Simulation summary

* LaCrSe3 (010) surface [Pnma, No. 62], 3.9 Å thick film: r2SCAN ionization energy 5.17 eV
* ordered Al0.5Ga0.5N [P3m1, No. 156], V_Al⁰ center (site 1 of 2), 32 atoms/cell: rSCAN net spin moment of the cell 3 μB, largest spin moment on one atom 0.544 μB
* TlNiO3 (001) surface [Pnma, No. 62], 10.4 Å thick film: PBEsol (remark: doubtful) work function 5.80 eV
* Li2ZrO3 (100) surface [Cmmm, No. 65], 10.5 Å thick film: SCAN calculated band gap 3.06 eV; vs experiment: bulk Li2ZrO3 (C2/c): smallest direct gap 5.5 eV (powder, UV-vis diffuse reflectance)